{"formula": "C40 CrSi2", "case": "-2.25% biaxial strain in the (0001) plane", "xc": "DFT (LDA)", "volume [Å³/atom]": 10.9, "experiment": "unstrained CrSi2 (P6422): volume 12.02 Å³/atom (diffraction)"}
{"formula": "C1 Hf1", "sg": "P6_3/mmc, no. 194", "xc": "DFT-PBE", "volume [Å³/atom]": 15.0}
{"formula": "ScInO3", "sg": "R3c", "case": "+1.5% biaxial strain in the (10-10) plane", "xc": "PET-OMAD-S+D3(BJ) (machine-learned potential)", "volume [Å³/atom]": 12.1}
{"formula": "Bi1 O2 Sb1 Te2", "sg": "Cmmm, no. 65", "case": "at 6 GPa", "xc": "DFT-PBE", "volume [Å³/atom]": 22.7}
{"formula": "Cs2 Hf1 I6", "sg": "Fm-3m, no. 225", "xc": "DFT-PBEsol", "volume [Å³/atom]": 42.5, "experiment": "volume 43.46 Å³/atom (diffraction)"}
{"formula": "C1 Hf1 N1 Ti1", "sg": "P4/mmm, no. 123", "case": "-1% biaxial strain in the (001) plane", "xc": "MS2", "volume [Å³/atom]": 10.7}
{"formula": "B2 N1 P1", "sg": "R3m, no. 160", "xc": "PET-MAD-S 1.6 (machine-learned potential)", "volume [Å³/atom]": 8.8}
{"formula": "Nb1 O6 Sc1 Sr2", "sg": "P4/mmm, no. 123", "xc": "PET-OMAD-S (machine-learned potential)", "volume [Å³/atom]": 13.1}
{"formula": "H2 Th1 V2", "sg": "P6/mmm, no. 191", "xc": "DFT-r2SCAN", "volume [Å³/atom]": 12.7}
{"formula": "Ge1 O5 W1", "sg": "Pmma, no. 51", "case": "+0.5% uniaxial strain along [100]", "xc": "MACE-MPA-0 (machine-learned potential)", "volume [Å³/atom]": 11.4}
{"formula": "Li1 S2 V1", "sg": "P-3m1, no. 164", "xc": "DFT (LDA)", "volume [Å³/atom]": 13.9, "experiment": "volume 15.19 Å³/atom (diffraction)"}
{"formula": "Cd1 O3 Pb1 Zn1", "sg": "P4mm, no. 99", "case": "at 1.5 GPa", "xc": "r2SCAN+rVV10", "volume [Å³/atom]": 15.2}
{"formula": "O6 Si2 W1", "sg": "C222, no. 21", "xc": "DFT-PBEsol", "volume [Å³/atom]": 15.3}
{"formula": "ordered Ta0.5Nb0.5Co2", "sg": "R-3m, no. 166", "case": "-1% uniaxial strain along [1-100]", "xc": "PET-OMat-S (machine-learned potential)", "volume [Å³/atom]": 12.6}
{"formula": "ordered Si0.5Ge0.5", "sg": "R-3m, no. 166", "case": "+0.75% biaxial strain in the (0001) plane", "xc": "optB88-vdW", "volume [Å³/atom]": 22.4}
{"formula": "Bi1 Hg1 O2", "sg": "P4mm, no. 99", "xc": "DFT-PBE", "volume [Å³/atom]": 19.8}
{"formula": "Mn3Sn", "sg": "P63/mmc", "xc": "DFT-PBE", "volume [Å³/atom]": 13.9, "experiment": "volume 15.77 Å³/atom (diffraction)"}
{"formula": "Bi1 Na1 O6 Ti2", "sg": "C2/m, no. 12", "xc": "MACE-MPA-0 (machine-learned potential)", "volume [Å³/atom]": 15.9}
{"formula": "YMn3Ta3Ge6", "sg": "P6mm", "xc": "DFT-PBEsol", "volume [Å³/atom]": 16.1}
{"formula": "Ni2 Se2 Tl1", "sg": "I4/mmm, no. 139", "xc": "SevenNet-l3i5 (machine-learned potential)", "volume [Å³/atom]": 20.2, "experiment": "volume 20.04 Å³/atom (diffraction)"}
{"formula": "Ag3PS4", "sg": "Pmn21", "case": "+1.2% biaxial strain in the (001) plane", "xc": "SevenNet-0 (machine-learned potential)", "volume [Å³/atom]": 22.0, "experiment": "unstrained Ag3PS4 (Pmn21): volume 21.32 Å³/atom (diffraction)"}
{"formula": "La4 O3 P2", "sg": "P-6m2, no. 187", "xc": "DFT-PBE", "volume [Å³/atom]": 22.1}
{"formula": "ordered CoGe0.25Si0.75", "sg": "R3, no. 146", "case": "-2% biaxial strain in the (10-10) plane", "xc": "PET-MAD-S 1.6 (machine-learned potential)", "volume [Å³/atom]": 10.6}
{"formula": "Be2InN2Cl", "sg": "P-6m2", "xc": "DFT-PBE", "volume [Å³/atom]": 11.4}
{"formula": "Mo6 Ti1", "sg": "Fmmm, no. 69", "case": "-2.4% biaxial strain in the (010) plane", "xc": "EAM (force field)", "volume [Å³/atom]": 15.4}
{"formula": "Ge1 N2 O1 Si1", "sg": "Cc, no. 9", "case": "+1% uniaxial strain along [010]", "xc": "MACE-MPA-0+D3(BJ) (machine-learned potential)", "volume [Å³/atom]": 13.0}
{"formula": "L10 PtPd", "sg": "P4/mmm, no. 123", "xc": "EAM (force field)", "volume [Å³/atom]": 14.7}
{"formula": "Hf1 Nb3 O8", "sg": "Cmmm, no. 65", "xc": "DFT-PBE", "volume [Å³/atom]": 12.2}
{"formula": "KAgCl2", "sg": "P-3m1", "xc": "PET-OMat-S (machine-learned potential)", "volume [Å³/atom]": 26.6}
{"formula": "β-MgPd3", "xc": "DFT-PBE", "volume [Å³/atom]": 15.6}
{"formula": "C1 Ge2 Si1", "sg": "P-6m2, no. 187", "xc": "rev-vdW-DF2", "volume [Å³/atom]": 20.6}
{"formula": "C5 Ge3 Hf4 Pb4", "sg": "P3m1, no. 156", "xc": "rev-vdW-DF2", "volume [Å³/atom]": 20.9}